Simulation summary

Ba3WO6 (Fm-3m) was studied in HSE06, where its computed Eg^dir equals 4.13 eV.
GeSi7 (P-43m) was studied in r2SCANh, where its computed Eg^dir equals 1.01 eV, its computed SOC-corrected band gap equals 0.98 eV, its density equals 2.74 g cm⁻³ and its energy relative to competing phases equals 4 meV atom⁻¹.
Within HSE06, CaGeO3 wollastonite (P-1) is found to have a computed Eg^dir of 5.51 eV and a computed SOC-corrected band gap of 5.37 eV.
Within HSE06, Tl2ZrS3 (P21/m) is found to have a computed Eg^dir of 1.42 eV and a computed SOC-corrected band gap of 1.40 eV.
Cu2CdSiSe3S (Cm) was studied in HSE06, where its computed Eg^dir equals 1.68 eV.
Within HSE06, LiScSiO4 (Pnma) is found to have a computed Eg^dir of 6.69 eV.
Within HSE06, Ba3GeO4 (Pmn2_1) is found to have a computed Eg^dir of 3.79 eV.
Al4C2SeS (P2_1) was studied in HSE06, where its computed Eg^dir equals 3.34 eV and its computed SOC-corrected band gap equals 3.32 eV.
NbVO5 (P4/nmm) was studied in HSE06, where its computed Eg^dir equals 3.08 eV and its computed SOC-corrected band gap equals 3.08 eV.
Ag5SiO4 (Pnnm) was studied in HSE06, where its computed Eg^dir equals 1.78 eV.
Cd2GeSiN4 (I-4) was studied in HSE06, where its computed Eg^dir equals 2.88 eV and its computed SOC-corrected band gap equals 2.52 eV.
Within r2SCANh, Ba3Sn13O16 (P-6) (without spin polarization) is found to have a computed Eg^dir of 2.59 eV and a density of 6.03 g cm⁻³.
Within HSE06, zinc-blende GaSb (F-43m) is found to have a computed Eg^dir of 0.77 eV and a computed SOC-corrected band gap of 0.53 eV. As measured, it has a band gap of 0.68 eV (300 K) and a band gap of 0.8 eV (80 K, optical absorption edge).
CaGe4O9 (C2) was studied in HSE06, where its computed Eg^dir equals 5.17 eV and its computed SOC-corrected band gap equals 5.17 eV.
Within HSE06, MgZn2S3 (Imm2) is found to have a computed Eg^dir of 3.64 eV, a density of 3.33 g cm⁻³ and an energy relative to competing phases of 15 meV atom⁻¹.
SrGa2Te4 (Cccm) was studied in HSE06, where its computed Eg^dir equals 1.30 eV and its computed SOC-corrected band gap equals 0.96 eV. As measured, SrGa2Te4 (I4/mcm) has a band gap of 0.93 eV (powder, 295 K, diffuse reflectance).